Calculated properties

[r2SCAN] orthorhombic LaGaO3 [Pnma]: computed minimum direct energy gap = 4.508 eV [expt.: band gap 4.4 eV]
[HSE06+D3] monoclinic hafnium sulfide (HfS3) [P21/m], shear strain of +1.8% between the [100] and [010] directions: computed minimum direct energy gap = 1.927 eV, elastic strain energy = 0.758 meV atom⁻¹, shear stress τ = 0.666 GPa [expt.: HfS3 (monoclinic ZrSe3-type, P21/m): smallest direct gap 2.3 eV (nanostructure, UV-vis-NIR absorption)]
[r2SCAN+D3(BJ)] monoclinic SbSeI [C2/m]: cell parameter a = 7.133 angstrom, b lattice parameter = 4.119 angstrom, lattice constant c = 13.62 angstrom, density = 5.521 g cm⁻³, nearest-neighbor distance averaged over all atoms = 2.921 angstrom, mean separation ⟨d⟩ between iodine and its 3 closest neighbors = 3.176 angstrom [expt.: SbSeI (Pnma): density 5.88 g/cm³ (298 K, X-ray)]
[r2SCAN] SnTiO3 [P21/m]: E_form = -2.53 eV per atom
[PBEsol] cubic Hf-Fe-Pd compound HfFe4Pd [F-43m] (remark: without LO-TO splitting): highest phonon wavenumber at q = 0 (without LO–TO splitting) = 373 cm-1
[r2SCAN] tetragonal Au-Cu compound Au5Cu [P4/mmm]: cell parameter a = 2.881 angstrom, lattice constant c = 11.95 angstrom, density = 17.55 g cm⁻³, nearest-neighbor distance averaged over all atoms = 2.780 angstrom
[HSEsol] orthorhombic rhenium vanadium boride (ReVB2) [Amm2] (remark: without LO-TO splitting): highest phonon wavenumber at q = 0 (without LO–TO splitting) = 771 cm-1
[PBEsol] tetragonal Ba2FeO2F2 [I4/mmm] (remark: without LO-TO splitting): highest phonon wavenumber at q = 0 (without LO–TO splitting) = 404 cm-1
[TPSS] tetragonal gold mercury tin telluride (Au2HgSnTe4) [I-42m]: density of states N(E) averaged over approximately E_F ± 0.2 eV = 0.129 states/eV per atom
[MACE-MPA-0+D3(BJ) (machine-learned potential)] monoclinic ordered InGaTe0.5S2.5 [Cm]: bulk modulus B = 34 GPa
[HSE06] cubic titanium platinum silicide (TiPtSi) [F-43m], (110) plane strained biaxially by +3%, remaining dimensions unchanged: computed minimum direct energy gap = 2.382 eV
[HSE06+D3(BJ)] monoclinic WMo2S4Te2 [Cm], +2% [010] uniaxial strain, lateral dimensions fixed: computed minimum direct energy gap = 1.680 eV